formula; space group; theory; remark; result; experiment
La2CoIrO6; P21/c; r2SCAN meta-GGA; -; "highest magnetic moment on any atom 2.61 μ_B; μ_0M_s 0.37 T; magnitude of the spin polarization at the Fermi level 100 %; FM stabilisation energy against the most favourable competing order 6 meV per magnetic atom"; -
PdBa4; P2/m, No. 10; r2SCAN meta-GGA; the magnetic order is undecided; "highest magnetic moment on any atom 0.02 μ_B; μ_0M_s 0.02 T; magnitude of the spin polarization at the Fermi level 2 %"; -
Ni4Co3Hf2; C2/m, No. 12; r2SCAN meta-GGA; -; "highest magnetic moment on any atom 1.62 μ_B; μ_0M_s 0.00 T; magnitude of the spin polarization at the Fermi level 0.00 %; FM stabilisation energy against the most favourable competing order -9 meV per magnetic atom"; -
FeHf5Sb2; I4/mcm, No. 140; r2SCAN meta-GGA; -; "highest magnetic moment on any atom 2.52 μ_B; μ_0M_s 0.18 T; magnitude of the spin polarization at the Fermi level 15 %; FM stabilisation energy against the most favourable competing order 9 meV per magnetic atom"; -
Rh2CuO4; I41/amd, No. 141; r2SCAN meta-GGA; -; "highest magnetic moment on any atom 0.43 μ_B; μ_0M_s 0.15 T; magnitude of the spin polarization at the Fermi level 94 %; FM stabilisation energy against the most favourable competing order 12 meV per magnetic atom"; ordered moment = 0.56 μB (for Cu, reduced by quantum fluctuations, at 4 K, by neutron diffraction, on a powder)
SnCo24Fe7; Pm-3m, No. 221; r2SCAN meta-GGA; -; "highest magnetic moment on any atom 2.97 μ_B; μ_0M_s 1.99 T; magnitude of the spin polarization at the Fermi level 51 %; FM stabilisation energy against the most favourable competing order 144 meV per magnetic atom"; -
Ag7ZnAu8F32; I422; PBE0; -; "highest magnetic moment on any atom 0.07 μ_B; μ_0M_s 0.02 T"; -
IrCuBa2O6; I4/m, No. 87; r2SCAN meta-GGA; -; "highest magnetic moment on any atom 1.09 μ_B; μ_0M_s 0.00 T; FM stabilisation energy against the most favourable competing order -17 meV per magnetic atom"; -
V2Mn3Mg2Ba7O20; R-3m, No. 166; r2SCAN+U; -; "highest magnetic moment on any atom 2.55 μ_B; μ_0M_s 0.00 T; FM stabilisation energy against the most favourable competing order -17 meV per magnetic atom"; -
IrPb2O6; Pbcn, No. 60; r2SCAN meta-GGA; -; "highest magnetic moment on any atom 0.47 μ_B; μ_0M_s 0.00 T; magnitude of the spin polarization at the Fermi level 0.00 %; FM stabilisation energy against the most favourable competing order -28 meV per magnetic atom"; -
VMn2O5; C2/c, No. 15; HSE06 hybrid DFT; -; "highest magnetic moment on any atom 4.16 μ_B; μ_0M_s 0.12 T; FM stabilisation energy against the most favourable competing order -35 meV per magnetic atom"; -
Nb6PdGa; Pm-3; r2SCAN meta-GGA; the magnetic order is undecided; "highest magnetic moment on any atom 0.15 μ_B; μ_0M_s 0.14 T; magnitude of the spin polarization at the Fermi level 16 %; FM stabilisation energy against the most favourable competing order 3 meV per magnetic atom"; -
SnTi2; P-62m, No. 189; r2SCANh; the magnetic order is undecided; "highest magnetic moment on any atom 0.79 μ_B; μ_0M_s 0.00 T"; -
CuMn6P7O24; P21/m, No. 11; r2SCAN+U; -; "highest magnetic moment on any atom 4.26 μ_B; μ_0M_s 0.00 T; FM stabilisation energy against the most favourable competing order -3 meV per magnetic atom"; -
Fe4Ni5; I4/mmm; r2SCAN meta-GGA; -; "highest magnetic moment on any atom 3.04 μ_B; μ_0M_s 1.80 T; magnitude of the spin polarization at the Fermi level 69 %; FM stabilisation energy against the most favourable competing order 73 meV per magnetic atom"; -
MoTiN2; P-6m2, No. 187; r2SCAN meta-GGA; the magnetic order is undecided; "highest magnetic moment on any atom 0.16 μ_B; μ_0M_s 0.10 T; magnitude of the spin polarization at the Fermi level 24 %; FM stabilisation energy against the most favourable competing order 0.0 meV per magnetic atom"; -
Eu3Ti2O5; Immm; r2SCAN meta-GGA; the magnetic order is undecided; "highest magnetic moment on any atom 6.66 μ_B; μ_0M_s 0.00 T; magnitude of the spin polarization at the Fermi level 0.00 %; FM stabilisation energy against the most favourable competing order -6 meV per magnetic atom"; -
VCu16Sr7Si8Se32; P1, No. 1; r2SCANh; the magnetic order is undecided; "highest magnetic moment on any atom 2.57 μ_B; μ_0M_s 0.02 T"; -
La3Nd2Sn4; P21/c; r2SCAN+rVV10; "4f moments left out; the magnetic order is undecided"; "highest magnetic moment on any atom 0.13 μ_B; μ_0M_s 0.03 T; magnitude of the spin polarization at the Fermi level 24 %"; -
Ni2Te3O8; C2/c, No. 15; r2SCAN meta-GGA; -; "highest magnetic moment on any atom 1.63 μ_B; μ_0M_s 0.00 T; FM stabilisation energy against the most favourable competing order -15 meV per magnetic atom"; -
W7CrZn16O32; C2, No. 5; r2SCAN+U; the magnetic order is undecided; "highest magnetic moment on any atom 1.60 μ_B; μ_0M_s 0.01 T; magnitude of the spin polarization at the Fermi level 18 %; FM stabilisation energy against the most favourable competing order 1 meV per magnetic atom"; -
Fe3CoGa; Cm; r2SCAN meta-GGA; -; "highest magnetic moment on any atom 2.92 μ_B; μ_0M_s 1.86 T; magnitude of the spin polarization at the Fermi level 26 %; FM stabilisation energy against the most favourable competing order 57 meV per magnetic atom"; -
Ga13Fe11O32; P-1, No. 2; r2SCAN+U; the magnetic order is undecided; "highest magnetic moment on any atom 3.96 μ_B; μ_0M_s 0.10 T; FM stabilisation energy against the most favourable competing order 0.0 meV per magnetic atom"; -
CoFe3; P4/mmm, No. 123; r2SCAN meta-GGA; -; "highest magnetic moment on any atom 2.90 μ_B; μ_0M_s 2.50 T; magnitude of the spin polarization at the Fermi level 22 %"; CoFe3 (phase not stated): saturation magnetisation = 2.504 T (298 K)
Mn2Ge; P63/mmc; r2SCAN meta-GGA; -; "highest magnetic moment on any atom 3.69 μ_B; μ_0M_s 0.00 T; magnitude of the spin polarization at the Fermi level 0.00 %; FM stabilisation energy against the most favourable competing order -58 meV per magnetic atom"; -
Mg6MnO8; Fm-3m; HSE06 hybrid DFT; -; "highest magnetic moment on any atom 2.64 μ_B; μ_0M_s 0.00 T; FM stabilisation energy against the most favourable competing order -2 meV per magnetic atom"; -
Y3C; Immm, No. 71; r2SCAN+D4; -; "highest magnetic moment on any atom 0.21 μ_B; μ_0M_s 0.00 T; magnitude of the spin polarization at the Fermi level 0.00 %; FM stabilisation energy against the most favourable competing order -37 meV per magnetic atom"; -
AlSr3O; P4/mmm, No. 123; r2SCAN meta-GGA; -; "highest magnetic moment on any atom 0.31 μ_B; μ_0M_s 0.00 T; magnitude of the spin polarization at the Fermi level 0.00 %; FM stabilisation energy against the most favourable competing order -5 meV per magnetic atom"; -
MnK6F8; Fm-3m, No. 225; r2SCAN+U; the magnetic order is undecided; "highest magnetic moment on any atom 4.29 μ_B; μ_0M_s 0.20 T; FM stabilisation energy against the most favourable competing order 0.0 meV per magnetic atom"; -
Os2Bi5O12; C2/m, No. 12; r2SCAN meta-GGA; -; "highest magnetic moment on any atom 0.64 μ_B; μ_0M_s 0.00 T; FM stabilisation energy against the most favourable competing order -50 meV per magnetic atom"; -
Zn2Fe3; P-1, No. 2; r2SCAN meta-GGA; -; "highest magnetic moment on any atom 2.79 μ_B; μ_0M_s 1.45 T; magnitude of the spin polarization at the Fermi level 28 %; FM stabilisation energy against the most favourable competing order 35 meV per magnetic atom"; -
FeTi63; Fmm2, No. 42; r2SCAN meta-GGA; the magnetic order is undecided; "highest magnetic moment on any atom 3.02 μ_B; μ_0M_s 0.00 T; magnitude of the spin polarization at the Fermi level 0.00 %; FM stabilisation energy against the most favourable competing order -1 meV per magnetic atom"; -